Simulation summary

At the PET-MAD-S 1.6 (machine-learned potential) level, MgZnO2 (P3m1) (-3% uniaxial strain along [0001]) shows a volume per atom of 11.7 Å3/atom.
At the DFT-r2SCAN level, ordered InP0.4As0.6 (Imm2) ((010) in-plane biaxial strain of +2%) shows a volume per atom of 28.1 Å3/atom.
At the EAM (force field) level, MoW6 (R-3) shows a volume per atom of 15.9 Å3/atom.
According to DFT-PBE, 2H-cuprous aluminate has a volume per atom of 10.3 Å3/atom. As measured, CuAlO2 (P63/mmc) has a volume of 9.99 Å³/atom (diffraction).
According to DFT-PBE, Ge4SSe3 (Pmmm) has a volume per atom of 22.1 Å3/atom.
At the PET-OMat-S (machine-learned potential) level, PbSiC2 (P3m1) (P3m1 ordered phase, 12% dissimilar pairs) shows a volume per atom of 14.5 Å3/atom.
According to PBE+D3(BJ), ReHf3S4Se4 (P3m1) (P = 4 GPa) has a volume per atom of 20.0 Å3/atom.
According to GFN1-xTB (tight binding), ordered Ge0.1Si0.9 (Imm2) has a volume per atom of 22.2 Å3/atom.
At the EAM (force field) level, AgAu7 (Pmmm) (+1.5% uniaxial deformation along [001]) shows a volume per atom of 16.9 Å3/atom.
According to EAM (force field), TaNiAl2 (I-4m2) (-4.5% uniaxial strain along [001]) (remark: doubtful: it relaxed to a cell whose proportions differ from the given one's by over 8%) has a volume per atom of 15.2 Å3/atom.
At the r²SCAN+SOC level, AuBr (gold monobromide) (Fm-3m) shows a volume per atom of 23.6 Å3/atom. In experiments on AuBr (I41/amd), the volume is 27.85 Å³/atom (diffraction).
At the rev-vdW-DF2 level, WPI (P-6m2) shows a volume per atom of 20.4 Å3/atom.
At the DFT-PBEsol level, C54 Al2Ru shows a volume per atom of 13.7 Å3/atom.
At the DFT (LDA) level, CuIrAs2I2 (P21/c) (P = 8 GPa) shows a volume per atom of 19.3 Å3/atom.
At the PET-OMat-S (machine-learned potential) level, ordered GaP0.5As0.5 (Pmn21) shows a volume per atom of 22.3 Å3/atom.
At the PET-MAD-S 1.6 (machine-learned potential) level, CdAgMg2 (Fm-3m) shows a volume per atom of 19.1 Å3/atom.
At the PET-OMAD-S (machine-learned potential) level, rhombohedral aluminium carbide ((0001) in-plane biaxial strain of -1.5%) shows a volume per atom of 11.2 Å3/atom. As measured, unstrained Al4C3 (R-3m) has a volume of 11.42 Å³/atom (diffraction).
According to vdW-DF-cx, TiWO4 (Pmn21) (P = 2 GPa) has a volume per atom of 10.7 Å3/atom.
At the DFT-PBEsol level, Hf2SnSiO8 (I-4m2) (+1.5% biaxial strain in the (100) plane) shows a volume per atom of 12.1 Å3/atom.
According to SevenNet-0+D3(BJ) (machine-learned potential), ordered Ga0.75Al0.25As (P3m1) (+2.4% uniaxial deformation along [0001]) has a volume per atom of 23.2 Å3/atom.
According to DFT-PBE, Zr2Hf3C2N3 (Cm) ((100) in-plane biaxial strain of +1.5%) has a volume per atom of 12.5 Å3/atom.
According to DFT-PBEsol, CoSb3 (Im-3) has a volume per atom of 22.7 Å3/atom. Experimentally, CoSb3 (Im-3) has a volume of 23.69 Å³/atom (diffraction).
At the MACE-MPA-0 (machine-learned potential) level, SnTiBa2O6 (P4/mmm) shows a volume per atom of 13.8 Å3/atom.
At the rev-vdW-DF2 level, Sc2O3 (scandia) (R-3c) (-1% uniaxial deformation along [1-100]) shows a volume per atom of 11.7 Å3/atom. In experiments on unstrained Sc2O3 (Ia-3), the volume is 11.96 Å³/atom (diffraction).